Computed values

1. orthorhombic copper zinc silicon selenide, Ni dopant on a Si site, 1 in 4: hybrid DFT (HSE06) computed width of the largest electronic gap close to EF 0.527 eV, computed energy gap between occupied and unoccupied states 0.000 eV, total magnetic moment per cell 2.002 Bohr magnetons, largest atomic spin magnetic moment 1.435 Bohr magnetons [lab value: Cu2ZnSiSe4 (Pmn21): band gap = 2.35 eV (roughly, a direct gap, at room temperature, by electrolyte electroreflectance, on a single crystal)]
2. nickel orthosilicate spinel, C dopant on an O site, 3.12% C: DFT-LDA (remark: doubtful: the moment doesn't fit the electron count, so bands are partly filled on this k-mesh) computed width of the largest electronic gap close to EF 0.238 eV, computed energy gap between occupied and unoccupied states 0.000 eV